Calculated properties

With DD-r2SCANH, we obtain for a cobalt-for-nickel substitution (Co_Ni) in O1-NiO2 (1 in 9) a calculated widest gap near the Fermi level of 1.821 eV, a calculated gap between filled and empty levels of 1.821 eV, a net spin moment of the cell of 1 μB and a largest spin moment on one atom of 0.967 μB.

With HISS, we obtain for an iridium-for-magnesium substitution (Ir_Mg) in wurtzite-derived Mg2PN3 (1 in 12) a calculated widest gap near the Fermi level of 3.166 eV, a calculated gap between filled and empty levels of 3.166 eV, a net spin moment of the cell of 1 μB and a largest spin moment on one atom of 0.577 μB. As measured, undoped Mg2PN3 (Cmc21) has an optical gap of 5.0 eV (at an unstated temperature, by diffuse reflectance spectroscopy).

With DFT (PBEsol), we obtain for Sr2MnS2F2 in #115 a calculated widest gap near the Fermi level of 1.563 eV and a calculated gap between filled and empty levels of 1.563 eV.

Calculations on La substituting for Y (site 2 of 2) in YHBrI in P-6m2 (1 in 8) with rev-vdW-DF2 yield a calculated widest gap near the Fermi level of 2.927 eV and a calculated gap between filled and empty levels of 2.927 eV.

With hybrid DFT (HSE06), we obtain for a neutral vacancy on the strontium sublattice (V_Sr) (site 1 of 2) in KSr2InBr6 in #146 (30-atom cell) a calculated widest gap near the Fermi level of 2.666 eV and a calculated gap between filled and empty levels of 2.666 eV.

With r2SCAN+D3(BJ), we obtain for a tellurium-for-selenium substitution (Te_Se) in a sheet of HfSe2 (1 in 32) a calculated widest gap near the Fermi level of 0.914 eV and a calculated gap between filled and empty levels of 0.914 eV.

With hybrid DFT (HSE06), we obtain for Hg substituting for Cd in CsCdBr3 in P63/mmc (1 in 12) a calculated widest gap near the Fermi level of 3.659 eV and a calculated gap between filled and empty levels of 3.659 eV. In experiments on undoped CsCdBr3 (P63/mmc), the optical gap is 4.1 eV (experimental value quoted from earlier work).

Calculations on the neutral germanium self-interstitial (Ge_i) in Sn3Ge3Si4 in #8 (30-atom cell) with hybrid DFT (HSE06) yield a calculated widest gap near the Fermi level of 0.298 eV and a calculated gap between filled and empty levels of 0.298 eV.

With DFT (LDA), we obtain for hexagonal YInO3 in #185 a calculated widest gap near the Fermi level of 2.175 eV and a calculated gap between filled and empty levels of 2.175 eV. Experimentally, YInO3 (P63cm) has a band gap of 3.8 eV (powder, diffuse reflectance edge).

Calculations on Al25Te2P27 in #44 (middle pair) with BLYP yield a calculated widest gap near the Fermi level of 0.245 eV and a calculated gap between filled and empty levels of 0.047 eV.

Calculations on a neutral Se interstitial in Hf2SnS4Se2 in Cm (27-atom cell) with M06-HF yield a calculated widest gap near the Fermi level of 5.592 eV and a calculated gap between filled and empty levels of 5.592 eV.

With hybrid DFT (HSE06), we obtain for a neutral O vacancy (site 1 of 7) in CaCrP2O7 in P-1 (44-atom cell) (remark: not the ground state) a calculated widest gap near the Fermi level of 3.745 eV, a calculated gap between filled and empty levels of 3.745 eV, a net spin moment of the cell of 16 μB and a largest spin moment on one atom of 3.334 μB.

Calculations on anti-ReO3 Cu3N with HSE12s yield a calculated widest gap near the Fermi level of 1.163 eV and a calculated gap between filled and empty levels of 1.163 eV. Experimentally, Cu3N (Pm-3m) has an optical gap of 1.92 eV (anti-ReO3, UV-vis absorption).

Calculations on GeSi13 in Imm2 with optB88-vdW yield a calculated widest gap near the Fermi level of 0.657 eV and a calculated gap between filled and empty levels of 0.657 eV.

Calculations on a zirconium-for-calcium substitution (Zr_Ca) in Ca2SnO4 in #55 (1 in 8) with B3PW91 yield a calculated widest gap near the Fermi level of 2.186 eV and a calculated gap between filled and empty levels of 1.971 eV. Experiment gives undoped Ca2SnO4 (Pbam) a band gap of 5.05 eV.

With MGGAC, we obtain for a rhodium-for-phosphorus substitution (Rh_P) in CuPN2 in #122 (25% Rh) a calculated widest gap near the Fermi level of 0.845 eV and a calculated gap between filled and empty levels of 0.408 eV.

Calculations on a neutral vacancy on the sulfur sublattice (V_S) (site 1 of 2) in TiS2 in #87 (36-atom cell) with DD-r2SCANH (remark: doubtful: the moment doesn't fit the electron count, so bands are partly filled on this k-mesh) yield a calculated widest gap near the Fermi level of 0.450 eV, a calculated gap between filled and empty levels of 0.000 eV, a net spin moment of the cell of 1 μB and a largest spin moment on one atom of 0.476 μB. Measurements on undoped TiS2 (C6, P-3m1) find an optical gap of 0.7 eV (298 K, Ti1+xS2, x near 0).

Calculations on a neutral Fe-on-La antisite in LiLa2FeO6 in R-3 (40-atom cell) with DFT (r2SCAN) (remark: not the ground state) yield a calculated widest gap near the Fermi level of 1.255 eV and a calculated gap between filled and empty levels of 1.255 eV.

With PBEsol+U, we obtain for a germanium-for-iodine substitution (Ge_I) (site 2 of 2) in a sheet of LiInI4O12 (1 in 8) a calculated widest gap near the Fermi level of 2.097 eV and a calculated gap between filled and empty levels of 0.569 eV.

With B3LYP, we obtain for As substituting for P (site 2 of 2) in MgCu2P2O8 in P1 (1 in 8) (remark: doubtful) a calculated widest gap near the Fermi level of 3.538 eV.

With WC, we obtain for InAl7N8 in #8 a calculated widest gap near the Fermi level of 3.184 eV and a calculated gap between filled and empty levels of 3.184 eV.

With HSE12s, we obtain for a neutral arsenic-on-gallium antisite (As_Ga) in GaAl3As3Sb in #25 (32-atom cell) a calculated widest gap near the Fermi level of 0.423 eV and a calculated gap between filled and empty levels of 0.423 eV.

Calculations on a phosphorus-for-sulfur substitution (P_S) in Al2SSe2 in #109 (1 in 6) with optPBE-vdW (remark: doubtful) yield a calculated widest gap near the Fermi level of 1.603 eV.

Calculations on a lithium-for-copper substitution (Li_Cu) in stannite Cu2HgSnTe4 (25% Li) with hybrid DFT (HSE06) yield a calculated widest gap near the Fermi level of 0.610 eV and a calculated gap between filled and empty levels of 0.610 eV.

With HISS, we obtain for spinel ZnGa2O4 in #227 a calculated widest gap near the Fermi level of 5.478 eV and a calculated gap between filled and empty levels of 5.478 eV.

Calculations on S substituting for F (4-fold site) in Tl5F3Br2 in C2/m (1 in 9) with hybrid DFT (HSE06) yield a calculated widest gap near the Fermi level of 1.093 eV and a calculated gap between filled and empty levels of 0.410 eV.

With hybrid DFT (HSE06), we obtain for a chlorine-for-fluorine substitution (Cl_F) (next to 6 K) in FrK2F3 in #164 (16.7% Cl) a calculated widest gap near the Fermi level of 5.623 eV and a calculated gap between filled and empty levels of 5.623 eV.

With DFT (LDA), we obtain for a gallium-for-arsenic substitution (Ga_As) (site 1 of 2) in monoclinic As2Se3 in #14 (1 in 16) a calculated widest gap near the Fermi level of 1.095 eV and a calculated gap between filled and empty levels of 1.095 eV. Measurements on undoped As2Se3 (P21/c) find a band gap of 1.8 eV.

Calculations on a neutral nitrogen-on-sulfur antisite (N_S) in PbC2N2S2 in #15 (28-atom cell) with HISS (remark: doubtful) yield a calculated widest gap near the Fermi level of 2.208 eV.

With hybrid DFT (HSE06), we obtain for Se substituting for Te (next to 1 Cd and 3 Mg) in Mg3Cd3S4Te2 in P3m1 (1 in 8) a calculated widest gap near the Fermi level of 0.875 eV and a calculated gap between filled and empty levels of 0.875 eV.

With r2SCAN+D3(BJ)-ATM, we obtain for an arsenic-for-tellurium substitution (As_Te) (site 1 of 5) in Mg2Cd2ZnTe5 in #8 (1 in 15) a calculated widest gap near the Fermi level of 1.574 eV and a calculated gap between filled and empty levels of 0.000 eV.

With hybrid DFT (HSE06), we obtain for a selenium-for-nitrogen substitution (Se_N) (3-fold site) in CaN6 in #70 (2.08% Se) a calculated widest gap near the Fermi level of 2.224 eV, a calculated gap between filled and empty levels of 2.224 eV, a net spin moment of the cell of 1 μB and a largest spin moment on one atom of 0.201 μB.